[HSE] orthorhombic Ni2 W1 (space group #71): bulk modulus = 279 GPa
[HSE] tetragonal As4 Ga1 In4 N1 (space group #82): lowest optical phonon at the zone centre (negative if imaginary) = 64.69 cm⁻¹
[r²SCAN] monoclinic ordered Ca2MgSb1.5As0.5 (space group #8): static dielectric constant = 15
[CHGNet 0.3.0+D3(BJ) (machine-learned potential)] rhombohedral ordered CdSe0.5Te0.5 (space group #160), ε_[0001] = +1%, uniaxial: volume = 31 Å³/atom
[r²SCAN] SrMn2Sb2 (space group P-3m1), +1% biaxial strain in the (0001) plane (remark: not the ground state; doubtful: it relaxed to a cell whose proportions differ from the given one's by over 8%): magnetic moment = 2.0 μB/atom
[TPSS] Hf3TiCN3 (space group P3m1): density of states within about 0.2 eV of the Fermi level = 0.274 states/eV per atom
[PET-OMAD-S (machine-learned potential)] Li2BaMg2Ge2 (space group R-3m): volume = 22 Å³/atom [measured: volume = 22.88 Å³/atom (298 K, diffraction)]
[r²SCAN] cubic ordered Ga0.75Al0.25Sb (space group #215), under an applied pressure of 4 GPa: calculated smallest direct gap = 1.021 eV
[PBE0] cubic Ge1 O8 Zr3 (space group #215): calculated smallest direct gap = 6.513 eV
[HSE] cubic Cl6 Cs2 Pt1 (space group #225): calculated band gap = 3.6 eV [measured: optical gap = 2.16 eV (powder)]
[r²SCAN] Na2TiCrS4 (space group P2/m) (remark: without LO-TO splitting): highest zone-center phonon = 341 cm-1
[LDA] trigonal ordered PtS0.75Se1.25 (space group #156), (0001) in-plane biaxial strain of +3%, no out-of-plane cell relaxation: calculated band gap = 0.0 eV
[r²SCAN-L] tetragonal Al5 Mg1 Pt1 (space group #123): density of states within about 0.2 eV of the Fermi level = 0.331 states/eV per atom
[PBEsol+DMFT] CrAu5 (space group P4/mmm) (remark: not the ground state): largest lasting moment of a d shell in the paramagnet = 4.377 μB, largest instantaneous moment of a d shell = 4.455 μB
[GGA-PBEsol] 4H-ZnS, ε_[0001] = +1.6%, uniaxial: lowest optical phonon at the zone centre (negative if imaginary) = 49.53 cm⁻¹, mean lattice thermal conductivity at 300 K = 33.60 W/(m K), lattice thermal conductivity across the c axis at 300 K = 33.97 W/(m K), lattice thermal conductivity along the c axis at 300 K = 32.87 W/(m K), mean lattice thermal conductivity at 300 K with a single isotope of each element = 37.40 W/(m K) [measured: unstrained ZnS (cubic, F-43m): thermal conductivity = 0.27 W/(cm K) (300 K); unstrained ZnS (wurtzite, P63mc): thermal conductivity = 27 W/(m K) (in the basal plane)]
[HSE] tetragonal Ca3 Ga1 Zn2 (space group #123): volume = 25 Å³/atom